crystal & symmetry & method & remark & result & observed \\
\hline
pyrochlore Lu$_{2}$V$_{2}$O$_{7}$ & - & r²SCAN+U & - & atomic volume 11.0 Å³ per atom & - \\
LaPt2B & P6222 & r2SCAN & - & atomic volume 17.8 Å³ per atom & volume 17.38 Å³/atom (diffraction) \\
Al(SO$_{4}$)(OH) & C2/c & r2SCAN & - & atomic volume 9.6 Å³ per atom & - \\
HoTiO3Cl & C2/m & r²SCAN+rVV10 & 4f moments left out & magnetic moment per atom 0.00 μ_B/atom & - \\